Simulation summary

IrHCl4 (C2/c); r2SCAN+rVV10; average Ir Bader charge: 1.04 e; average H Bader charge: 0.42 e; average Cl Bader charge: -0.36 e
Mg4PtCu2 intermetallic (R-3m); r²SCAN; unscreened Drude plasma energy: 5.90 eV; lowest principal unscreened plasma frequency: 5.15 eV; position of the lowest plasmon resonance: 11.98 eV; −Re(ε)/Im(ε) at a wavelength of 633 nm: 0.78; solar-weighted absorptance of an optically thick sample: 29 %; visible light transmittance of a 10 nm film: 25 %
KCaZnBr5 (potassium calcium zinc bromide) (C2/c); r2SCAN+rVV10; average K Bader charge: 0.87 e; average Ca Bader charge: 1.57 e; average Zn Bader charge: 1.04 e; average Br Bader charge: -0.70 e
lutetia (Ia-3); GW (G0W0 from r2SCAN); computed smallest direct band-gap energy E_g,dir: 5.90 eV; Z factor at the valence band edge: 0.78; Z_CBM: 0.85; computed SOC-corrected band gap: 5.70 eV; computed smallest same-k valence-to-conduction gap with SOC: 5.70 eV; vs experiment: band gap = 5.5 eV (optical edge)
LaRuRhGa2 (I-4m2); r²SCAN; electric field gradient V_zz at La: -15.2 ×10²¹ V/m²; lanthanum electric field gradient (EFG) asymmetry parameter: 0.00; magnitude of the La quadrupole coupling constant: 75.9 MHz; highest nuclear quadrupole resonance frequency of lanthanum: 16.3 MHz; electric field gradient V_zz at Ru: 7.28 ×10²¹ V/m²; ruthenium electric field gradient (EFG) asymmetry parameter: 0.00
W2Rh3Ir3 (P-6m2); r²SCAN; number of electrons in occupied 5d states per W atom: 4.8; occupied W 5d band centre relative to E_F: -3.82 eV; number of electrons in occupied 4d states per Rh atom: 8.2; occupied Rh 4d band centre relative to E_F: -3.59 eV; number of electrons in occupied 5d states per Ir atom: 7.8; occupied Ir 5d band centre relative to E_F: -4.06 eV
RbLiCaBr4 (rubidium lithium calcium bromide) (P2_1/m); r2SCAN + spin-orbit coupling; spin splitting ΔE_VB: 0.00 meV; linear-in-k valence-band spin-splitting parameter: 0.00 eV Å; conduction band spin-splitting energy: 0.00 meV; coefficient α of the linear-in-k spin splitting in the conduction band: 0.00 eV Å
CaLaAu2 intermetallic (Fm-3m); r²SCAN; nearest-neighbour bond length d(Ca–Au): 3.20 Å; nearest-neighbour bond length d(La–Au): 3.20 Å
Ag2MgSiS4 (I-42m); HSE; computed smallest direct band-gap energy E_g,dir: 2.73 eV; computed SOC-corrected band gap: 2.64 eV
Mg6RhSb2 (magnesium rhodium antimonide) (P-62m); r²SCAN; average Bader volume of Mg: 7.4 Å3; average Bader volume of Rh: 50.8 Å3; average Bader volume of Sb: 49.9 Å3
PtSO4 (Ibam); r2SCAN + spin-orbit coupling; r2SCAN gap with SOC: 1.59 eV
Tl2PbBr2F2 (I4/mmm); r2SCAN+rVV10; ΔH_f: -1.6 eV/atom